DFT results

With DFT-r2SCAN, we obtain for Sn8Ge4PbSi3 (Pm, No. 6) a calculated bandgap energy of 0.00 eV. Calculations on the (010) surface of Cu2CdGeSe4 (Pmn21) (13.7 Å film) with DFT-HSE06 yield a calculated bandgap energy of 1.02 eV. In the lab, bulk Cu2CdGeSe4 (orthorhombic, Pmn21) shows a band gap of 1.2 eV. Calculations on Rh5In6(001) (Immm, No. 71) (13.6 Å thick film) with r2SCAN+SOC yield a calculated bandgap energy of 0.00 eV. With DFT-HSE06, we obtain for RbCdSbBr2Cl4 (C2, No. 5) a calculated bandgap energy of 4.10 eV. Calculations on ScSeS(100) (P-1, No. 2) (11.2 Å thick film) with HSE12 yield a calculated bandgap energy of 1.88 eV. Calculations on the (110) surface of Ba5Sr4Mg (P4/mmm) (9.2 Å film) with DFT-HSE06 yield a calculated bandgap energy of 0.00 eV. Calculations on Ti5CuAl4(101) (P4/mmm, No. 123) (8.3 Å thick film) with DFT-HSE06 yield a calculated bandgap energy of 0.00 eV. Calculations on the (001) surface of ScPtAg (P4/nmm) (8.7 Å film) with HSEsol+SOC yield a calculated bandgap energy of 0.00 eV. Calculations on MgGaAlSe2Te2 (C2, No. 5) with DFT-HSE06 yield a calculated bandgap energy of 2.45 eV. With HISS, we obtain for Ra2PbTeO6 (Fm-3m, No. 225) a calculated bandgap energy of 3.33 eV. Calculations on ordered Cd0.5Zn0.5S(110) (Pmc21, No. 26) (6.8 Å thick film) with DFT-HSE06 yield a calculated bandgap energy of 2.95 eV. With DFT-HSE06, we obtain for the (100) surface of KNaMoO2F4 (P4/nmm) (12.0 Å film) (remark: doubtful: the cells may differ in a second way, such as a distortion that only some of them made, so their differences needn't come from the stated change) a calculated bandgap energy of 4.62 eV. Calculations on Pb4SnSe4Te (Cm) with DFT-r2SCAN yield a calculated bandgap energy of 0.53 eV. In experiments on Pb4SnSe4Te (alloy, Fm-3m), the band gap is 0.14 eV (300 K, handbook value). With GAM, we obtain for Nb8Ru(101) (I4/mmm, No. 139) (12.3 Å thick film) a calculated bandgap energy of 0.00 eV. With DFT-HSE06, we obtain for BaSrCdPBi (Cmc21, No. 36) a calculated bandgap energy of 0.57 eV. With vdW-DF2, we obtain for Mg2PdSn2(001) (I41/amd, No. 141) (9.8 Å thick film) a calculated bandgap energy of 0.00 eV. Calculations on Tl2Te3(010) (C2/c, No. 15) (9.7 Å thick film) with DFT-HSE06 yield a calculated bandgap energy of 1.24 eV. In experiments on bulk Tl2Te3 (C2/c), the band gap is 0.7 eV (single crystal, conductivity and Hall effect). With r2SCAN+D3(BJ)-ATM, we obtain for Zr4Ta2C5(110) (C2/m, No. 12) (9.3 Å thick film) a calculated bandgap energy of 0.00 eV. Calculations on BaSI(010) (C2/m, No. 12) (6.4 Å thick film) with DFT-HSE06 yield a calculated bandgap energy of 3.23 eV. Calculations on CdHg4ZnS6(010) (Cm, No. 8) (12.2 Å thick film) with DFT-PBEsol yield a calculated bandgap energy of 0.78 eV. Calculations on BaMgAuGa2 (Imm2) with DFT-HSE06 yield a calculated bandgap energy of 0.00 eV. With HISS, we obtain for GaAl4N2As3(11-20) (R3m, No. 160) (3.7 Å thick film) (remark: doubtful: the cells may differ in a second way, such as a distortion that only some of them made, so their differences needn't come from the stated change) a calculated bandgap energy of 2.78 eV. With DFT-r2SCAN, we obtain for Hf2AgAuCu8 (P-4m2) a calculated bandgap energy of 0.00 eV. Calculations on a (100) film of Ir8Rh (about 8 Å thick ({110} on the underlying cubic axes), with Ni for the outermost Ir) with DFT-HSE06 yield a calculated bandgap energy of 0.00 eV. With DFT-HSE06, we obtain for LaInOSe2(110) (Aem2, No. 39) (5.3 Å thick film) a calculated bandgap energy of 2.86 eV. Calculations on TiHf6Zr2 (Amm2, No. 38) with DFT-HSE06 yield a calculated bandgap energy of 0.00 eV. Calculations on the (110) surface of Hf2ZrTaSi2 (Fmm2) (6.7 Å film) with DFT-HSE06 yield a calculated bandgap energy of 0.00 eV. Calculations on the (010) surface of CaAu3Sn3 (P21/m) (9.4 Å film) with DFT-HSE06 yield a calculated bandgap energy of 0.00 eV. With r2SCAN+rVV10, we obtain for Pd6ZnSi (I4/mmm, No. 139) a calculated bandgap energy of 0.00 eV. Calculations on scheelite-type ScVO4(001) (7.9 Å thick film) with DFT-r2SCAN yield a calculated bandgap energy of 2.76 eV. In experiments on bulk ScVO4 (I41/amd), the optical gap is 3.49 eV (77 K, lowest band of the luminescence excitation spectrum). With DFT-HSE06, we obtain for VW2Si6 (I4/mmm, No. 139) a calculated bandgap energy of 0.00 eV. Calculations on the (110) surface of Zr2Ni2In (Cmmm) (3.8 Å film) with DFT-r2SCAN yield a calculated bandgap energy of 0.00 eV.